rhombohedral PbNb2O6 (R3m): theory against experiment

Density: calculated: r²SCAN 6.55 g/cm³; HSE06 6.49 g/cm³; r2SCANh 6.59 g/cm³; r2SCAN+rVV10 6.71 g/cm³ | experiment: 6.48 g/cm³ (changbaiite)
Volume: calculated: HSE06 13.89 Å³/atom; r²SCAN 13.77 Å³/atom; r2SCANh 13.68 Å³/atom; r2SCAN+rVV10 13.45 Å³/atom | experiment: 13.62 Å³/atom (diffraction)